At the SevenNet-l3i5 (machine-learned potential) level, CoCu in Pm-3m, cubic shows a mean atomic volume of 11.7 Å^3/atom.
At the PET-OMat-S (machine-learned potential) level, Mo3Ru3Co in R3m, rhombohedral shows a mean atomic volume of 14.3 Å^3/atom.
According to GFN1-xTB (tight binding), NbW3S8 in P63/mmc, hexagonal has a mean atomic volume of 16.8 Å^3/atom.
According to LAK, SrCu3Ru4O12 in Im-3 (remark: doubtful) has a mean atomic volume of 10.8 Å^3/atom.
At the r2SCAN level, Sr2CuTeO6 (strontium copper tellurate) in I4/m, tetragonal shows a mean atomic volume of 12.6 Å^3/atom. Experiment gives it a volume of 12.49 Å³/atom (diffraction).
At the PBE level, TiSn3O8 in Immm, orthorhombic ([100] axis strained uniaxially by -4.5%) shows a mean atomic volume of 11.9 Å^3/atom.
According to vdW-DF-cx, InGa3Se3S in P3m1, trigonal ((0001) plane strained biaxially by +2%) has a mean atomic volume of 25.7 Å^3/atom.
At the PET-OMat-S+D3(BJ) (machine-learned potential) level, Sb2Se3 in Pnma (-3% uniaxial strain along [001]) shows a mean atomic volume of 26.1 Å^3/atom. Experiment gives unstrained Sb2Se3 (Pnma) a volume of 26.92 Å³/atom (diffraction).
At the r2SCAN level, InBP2 in P3m1 shows a mean atomic volume of 18.2 Å^3/atom.
At the MACE-MPA-0 (machine-learned potential) level, Al2PSb in R-3m, rhombohedral shows a mean atomic volume of 19.5 Å^3/atom.
According to PBEsol, CrMnNi2As2 in P-62m, hexagonal ((0001) plane strained biaxially by +1.5%) has a mean atomic volume of 12.9 Å^3/atom.
According to PW91, VTaO4 in Cmmm, orthorhombic (pressure: 20 GPa) has a mean atomic volume of 10.4 Å^3/atom.